DFT results

| Formula | Space group | Case | Method | Volume per atom [A^3/atom] | experimental value |
|---|---|---|---|---|---|
| Ca2CuO3 | Immm | at 20 GPa | DFT (r2SCAN) | 10.9 | Ca2CuO3 (Immm) at ambient pressure: volume 12.56 Å³/atom (diffraction) |